Simulation summary

According to r²SCAN, fcc Pd has a volume of 14.9 Å³/atom. In experiments on it, the volume is 14.71 Å³/atom (diffraction).

According to revPBE, antifluorite Mg2Sn has a volume of 27.1 Å³/atom. Experiment gives it a volume of 25.73 Å³/atom (diffraction).

According to PBE+D4, zinc-blende BeTe (under biaxial strain of +1.2% in the (110) plane) has a volume of 22.3 Å³/atom.

According to PBE0, cubic Li2CuSb [F-43m] (ε_[111] = -1%, uniaxial) has a computed smallest direct gap of 2.270 eV.

At the PET-OMat-S (machine-learned potential) level, tetragonal Mg2ZnO3 [I4/mmm] (under biaxial strain of +2.25% in the (001) plane) shows a volume of 10.1 Å³/atom.

According to GGA-PBEsol, hcp Zn [P63/mmc] has a lowest optical phonon at the zone centre (negative if imaginary) of 81.41 cm⁻¹.

At the GGA-PBEsol level, rutile-type SiO2 (4 GPa) shows a volume of 7.8 Å³/atom. In experiments on SiO2 (P42/mnm) at ambient pressure, the volume is 7.77 Å³/atom (diffraction).

According to GGA-PBEsol, cubic CdSe [F-43m] has a volume of 28.2 Å³/atom. In the lab, CdSe (P63mc) shows a volume of 28.05 Å³/atom (diffraction).

At the GGA-PBEsol level, PbGaSiH [P3m1] (remark: without LO-TO splitting) shows a highest zone-center phonon frequency of 1153 cm-1.

According to r²SCAN, RuCuTi2 [P4/mmm] (on the lattice of RuCuAl2) has a resistivity times mean free path, ρλ (in the basal plane) of 10.05 10⁻¹⁶ Ω m² and a resistivity times mean free path, ρλ (along c) of 7.494 10⁻¹⁶ Ω m².

At the GGA-PBEsol level, KMgBi [P4/nmm] shows a computed smallest direct gap of 0.463 eV. As measured, KMgBi (P4/nmm) has a band gap of 0.02 eV (single crystal, 5.2 K, scanning tunnelling spectroscopy).

According to PET-OMAD-S (machine-learned potential), tetragonal ScCu2 [I4/mmm] has a bulk modulus of 108 GPa.

At the LDA level, cubic TiRe [Pm-3m] shows a volume of 14.3 Å³/atom. In experiments on it, the volume is 15.16 Å³/atom (diffraction).

According to MACE-MPA-0 (machine-learned potential), antifluorite Na2S [Fm-3m] (under biaxial strain of +1.5% in the (110) plane) has a volume of 24.2 Å³/atom. Experimentally, unstrained Na2S (Fm-3m) has a volume of 23.39 Å³/atom (diffraction).

According to GGA-PBEsol, hexagonal NbMo2CN2 [P-6m2] has a lowest optical phonon at the zone centre (negative if imaginary) of 173.9 cm⁻¹, a resistivity from phonons at 300 K (in the basal plane) of 13.46 μΩ cm, a resistivity from phonons at 300 K (along c) of 15.92 μΩ cm, an electron-phonon coupling constant λ of 0.262 and an electrons' mean free path at 300 K of 11.31 nm.

At the PET-OMat-S (machine-learned potential) level, tetragonal HfTiGe2 [P4/mmm] shows a shear modulus (Hill average) of 35.31 GPa, a Young's modulus (Hill average) of 95.85 GPa, an elastic constant C11 of 162.2 GPa, an elastic constant C12 of 132.9 GPa, an elastic constant C13 of 41.17 GPa and an elastic constant C33 of 252.0 GPa.

At the MACE-MPA-0 (machine-learned potential) level, trigonal TiSiC2 [P3m1] (ε_[1-100] = +2%, uniaxial) shows a volume of 11.7 Å³/atom.

According to r²SCAN, tetragonal ZrH2 has a density of states within about 0.2 eV of the Fermi level of 0.196 states/eV per atom, a mean Fermi velocity of 4.567 10⁵ m/s, a Drude plasma energy (mean over directions) of 3.753 eV, a Drude plasma energy (in the basal plane) of 3.719 eV, a Drude plasma energy (along c) of 3.820 eV and a resistivity times mean free path, ρλ (mean over directions) of 19.42 10⁻¹⁶ Ω m².

At the GFN1-xTB (tight binding) level, alpha-Ti (under biaxial strain of -0.8% in the (0001) plane) (remark: without LO-TO splitting) shows a highest zone-center phonon frequency of 303 cm-1.

According to r²SCAN, CaC2-I [I4/mmm] (ε_[110] = -3%, uniaxial) has a lattice constant a of 3.826 Å, a lattice constant c of 6.419 Å, a density of 2.267 g/cm³, a mean distance to the nearest neighbour of 1.697 Å, a shortest distance from C to its first shell of neighbours of 1.254 Å and a longest distance from C to its first shell of neighbours of 1.254 Å. As measured, unstrained CaC2 (C11 tetragonal, I4/mmm) has a density of 2.22 g/cm³. As measured, unstrained CaC2 (tetragonal, I4/mmm) has a = 3.878, c = 6.383 Å.

According to GGA-PBEsol, trigonal MgZnTe2 [P3m1] has an elastic constant C33 of 77.45 GPa, an elastic constant C44 of 12.13 GPa, a Poisson's ratio (Hill average) of 0.335, a longitudinal speed of sound in a polycrystal of 3.653 km/s, a transverse speed of sound in a polycrystal of 1.819 km/s and an elastic Debye temperature of 194.2 K.

At the r²SCAN level, hexagonal close-packed Ag (3 GPa) shows a resistivity from phonons at 300 K (in the basal plane) of 1.733 μΩ cm, a resistivity from phonons at 300 K (along c) of 1.750 μΩ cm, an electron-phonon coupling constant λ of 0.136 and an electrons' mean free path at 300 K of 49.93 nm. Experimentally, Ag (Fm-3m) at ambient pressure has a resistivity of 1.59 μΩ cm (DC), a resistivity of 1.6 μΩ cm (300 K) and an electron–phonon coupling constant of 0.11 (tunnelling).

At the SevenNet-0 (machine-learned potential) level, tetragonal Na2HgSe2 [I4/mmm] shows a formation energy of -0.75 eV/atom.

At the GGA-PBE level, rutile GeO2 shows a volume of 9.6 Å³/atom. In experiments on it, the volume is 9.26 Å³/atom (diffraction).